| formula | space group | system | functional | remark | result | measured |
|---|---|---|---|---|---|---|
| Au4In4Sn3Sb | Pm | - | DFT-r2SCAN | - | ρ 9.678 g/cc; ⟨dNN⟩ 2.848 Å; cell parameter a 8.087 Å; cell parameter along the b axis 4.780 Å; lattice parameter c 8.139 Å; β (conventional cell) 109.8 deg | - |
| AgAl2Cu | Imm2 | (100) face, film 5.8 angstroms in thickness | PW91 | - | surface formation energy 1.01 J m-2 | - |
| Ga3AlO6 | Cm | neutral Al vacancy, 40-atom cell | DFT-PBE | - | M_tot per cell 3 μ_B; maximum site-projected spin moment 0.480 μ_B | - |
| Nb2WCN2 | P3m1 | (11-20) surface, 5.9 Å film | DFT-r2SCAN | - | work function Φ 4.26 eV | - |
| α-Si3N4 | P31c | O substituting for N (site 4 of 4), 1 in 16 | GFN1-xTB (tight binding) | - | theoretical max. energy gap near EF 4.489 eV; theoretical HOMO-LUMO energy gap ΔEHL 0.000 eV | undoped Si3N4 (P31c): optical gap = 5.6 eV (powder, diffuse reflectance edge) |
| zinc-blende Si0.5Ge0.5 | - | (110) face, d_slab = 9.8 Å, hydrogen termination | PBE+D2 | - | ionization potential 4.50 eV | - |
| BiCu2Sn | P-6m2 | (11-20) face, film 8.5 angstroms in thickness | optB88-vdW | - | surface formation energy 0.83 J m-2 | - |
| LiBSe2 | P3m1 | (11-20) surface, 8.8 Å film | HSE06@PBE | - | ionization potential 4.95 eV | - |
| ordered Sn0.75Si0.25 | P-4m2 | - | DFT-PBEsol | - | N(E) within ~0.4 eV of EF 0.081 states/eV per atom; max. Γ phonon freq. (computed cell) 314.9 1/cm | - |
| CN2Nb2Ta | Immm | (001) face, film 14.2 angstroms in thickness | DFT-PBE | doubtful | N(E) within ~0.2 eV of EF 0.442 states/eV per atom | - |
| GeHf4O16Si2Sn | P-4m2 | neutral Si on the Hf site (site 3 of 3), 24-atom host supercell, chemical potentials taken from the elemental phases | DFT-PBEsol | doubtful | formation enthalpy 5.86 eV | - |
| SnSi2 | P3m1 | (11-20) surface, 4.1 Å film, hydrogen-capped | r²SCAN+rVV10 | - | ionization potential 5.15 eV | - |
| alpha-quartz GeO2 | P3_121 | (0001) face, film 13.4 angstroms in thickness | HSE06@PBE | - | ionization potential 9.77 eV | - |
| NTa | - | slab cut parallel to the (11-20) plane, with a thickness of about 7 Å | DFT-HSE06 | - | theoretical bandgap energy 0.00 eV | - |
| Ti2HfCN2 | I4/mmm | neutral Ti vacancy, 30-atom cell, from the pure elements | PET-OMat-S (machine-learned potential) | - | formation enthalpy 3.82 eV | - |
| Sn2GeSi | R3m | - | DFT-r2SCAN | doubtful: the gap is so narrow that the bands may be inverted | harmonic average of the effective mass of holes over crystal directions 0.043 m₀ | - |
| B2 RuAl | Pm-3m | (110) surface, 4.2 Å film | PET-MAD-S 1.6 (machine-learned potential) | - | surface formation energy 2.50 J m-2 | - |
| Al2CoNi | Pmm2 | - | PET-OMat-S (machine-learned potential) | - | shear modulus (VRH average) 64.44 GPa; Hill-averaged Young's modulus 168.2 GPa; Poisson's ratio from the Hill-averaged bulk and shear moduli 0.305; longitudinal wave velocity of the polycrystalline aggregate 6.318 km/s; transverse elastic wave velocity in the polycrystal 3.349 km/s; elastic Debye temperature θD 481.5 K | - |
| perovskite CaH3Ni | - | - | DFT (LDA) | - | theoretical bandgap energy 0.00 eV | - |
| Se4Ti3 | P6_3/m | (0001) face, film 3.6 angstroms in thickness | DFT-PBE | - | ⟨dNN⟩ 2.464 Å; distance between the top and bottom atomic planes of the slab 4.495 Å; shortest nearest-neighbor distance 2.457 Å | - |
| CeZrO2S2 | R3m | - | DFT-PBE | doubtful | harmonic average of the effective mass of holes over crystal directions 1.343 m₀ | - |
| low cristobalite (O2Si) | - | (001) face, film 8.9 angstroms in thickness | DFT-PBE | - | ⟨dNN⟩ 1.607 Å; distance between the top and bottom atomic planes of the slab 8.122 Å; shortest nearest-neighbor distance 1.533 Å | - |
| ordered In0.5Al0.5P | - | slab cut parallel to the (11-20) plane, around 8 Å thick, {110} surface in the parent cubic setting | WC | - | electron affinity (EA) 4.12 eV | - |
| Al6Ga | C2/m | (100) face, film 14.1 angstroms in thickness | DFT (LDA) | doubtful: it includes the strain energy of another functional's geometry | surface formation energy 1.05 J m-2 | - |
| ordered GaSe0.25S0.75 | P3m1 | - | HSE06@PBE | - | theoretical max. energy gap near EF 2.104 eV; theoretical HOMO-LUMO energy gap ΔEHL 2.104 eV | - |
| Mo2S6W | Cm | two-dimensional structure, 1-layer | PBE+D3(BJ) | - | ⟨dNN⟩ 2.405 Å; thickness between the outermost atoms 3.141 Å; cell parameter a 5.465 Å | - |
| Al2Ru | I4/mmm | (110) face, film 8.9 angstroms in thickness | DFT-PBEsol | doubtful: it includes the strain energy of another functional's geometry | surface formation energy 1.98 J m-2 | - |
| CNZr3 | R-3 | neutral O interstitial defect, calculated in a cell of 30 atoms | DFT (LDA) | - | N(E) within ~0.4 eV of EF 0.488 states/eV per atom | - |
| Sr2TiNbO6 | P4/mmm | neutral O vacancy (next to 1 Nb and 1 Ti), 30-atom cell | DFT (LDA) | - | mean radial displacement of the defect's first coordination shell (positive outward) -0.012 Å; maximum host-atom displacement 0.166 Å | - |
| Cu2LiP2 | I4/mmm | - | DFT-PBEsol | - | N(E) within ~0.4 eV of EF 0.198 states/eV per atom | - |
| Bi2SSb2SeTe4 | - | substitutional Pb on the Sb site (site 2 of 2) in a sheet, 1/4 substitution | LAK | doubtful | work function Φ 6.15 eV | - |
| B20 GeRh | - | - | DFT-r2SCAN | - | cell parameter a 4.906 Å | a = 4.862 Å |